When orthorhombic Al$_{3}$PSb$_{2}$ in Imm2 is calculated with PET-OMat-S (machine-learned potential), the volume is 26.7 Å³ per atom.

We ran PET-OMAD-S+D3(BJ) (machine-learned potential) on monoclinic TiSeHI in Cm and found that its volume is 16.8 Å³ per atom.

We ran PBEsol on orthorhombic SnGeSi$_{4}$ in Imm2 and found that its volume is 22.6 Å³ per atom.

When AgHg2GaS4 in I-42m (+1% biaxial strain in the (001) plane) is calculated with r2SCAN+SOC, the volume is 23.7 Å³ per atom.

We ran r2SCAN on MgLa2TiO6 in C2/m (+1.2% uniaxial strain along [001]) and found that its volume is 12.2 Å³ per atom. Measurements on unstrained MgLa2TiO6 (P21/c) find a volume of 12.10 Å³/atom (diffraction).

When cubic NbRhCu$_{4}$ in F$\bar{4}$3m (at p = 9 GPa) is calculated with PET-MAD-S 1.6 (machine-learned potential), the volume is 12.1 Å³ per atom.

When rhombohedral Hg$_{2}$Pb$_{5}$S$_{4}$Se$_{3}$ in R3m is calculated with PBEsol, the volume is 25.1 Å³ per atom.

When trigonal Sc$_{2}$Ir$_{3}$Zn in P$\bar{3}$m1 is calculated with HSE06, the volume is 15.4 Å³ per atom.

When cubic MgY$_{3}$S in Pm$\bar{3}$m is calculated with MACE-MPA-0 (machine-learned potential), the volume is 28.3 Å³ per atom.

When monoclinic LaPbO$_{2}$Cl in P2$_{1}$/m is calculated with r2SCAN+rVV10, the volume is 22.2 Å³ per atom.

We ran LDA on orthorhombic potassium metazirconate in Cmmm and found that its volume is 15.1 Å³ per atom. Experiment gives K2ZrO3 (Pnma) a volume of 18.20 Å³/atom (diffraction).

We ran EAM (force field) on tetragonal WPt$_{3}$ in I4/mmm (at p = 5 GPa) and found that its volume is 15.5 Å³ per atom.

We ran SCAN+rVV10 on tetragonal tungstia in P$\bar{4}$2$_{1}$m (-1.5% isotropic strain within the (001) plane) and found that its volume is 13.7 Å³ per atom. Experiment gives unstrained WO3 (P21/c) a volume of 13.22 Å³/atom (diffraction).

We ran HSE06+D3 on orthorhombic AuS$_{2}$Cl in C222$_{1}$ and found that its volume is 25.2 Å³ per atom.

We ran r2SCAN on Ba2GeSe4 in Ama2 (-0.8% biaxial strain in the (001) plane) and found that its volume is 32.6 Å³ per atom. In experiments on unstrained Ba2GeSe4 (P21/m), the volume is 30.72 Å³/atom (diffraction).

We ran PET-MAD-S 1.6 (machine-learned potential) on orthorhombic Ta$_{2}$WRu$_{3}$ in Amm2 and found that its volume is 15.5 Å³ per atom.

We ran SevenNet-l3i5 (machine-learned potential) on zinc-blende aluminum monophosphide in F$\bar{4}$3m and found that its volume is 20.8 Å³ per atom.

When cubic ScZrRhCu in F$\bar{4}$3m (at p = 6 GPa) is calculated with TM, the volume is 16.4 Å³ per atom.

When triclinic CdZnSi$_{2}$SbP$_{3}$ in P1 (at p = 2 GPa) is calculated with MACE-MPA-0 (machine-learned potential), the volume is 22.1 Å³ per atom.

We ran PET-OMAD-S (machine-learned potential) on InGaAsSb in I212121 and found that its volume is 28.3 Å³ per atom.

When tetragonal HfSi$_{3}$C$_{4}$ in P$\bar{4}$m2 is calculated with LDA, the volume is 11.4 Å³ per atom.

When As3PO4F4 in P1 is calculated with HSE06+D3(BJ), the volume is 16.5 Å³ per atom.

We ran HSE06 on BaSrBeAs2 in Cmc21 and found that its volume is 28.8 Å³ per atom.

We ran PET-OMAD-S (machine-learned potential) on rhombohedral InAl$_{5}$N$_{4}$As$_{2}$ in R3 (+2.4% isotropic strain within the (0001) plane) and found that its volume is 16.3 Å³ per atom.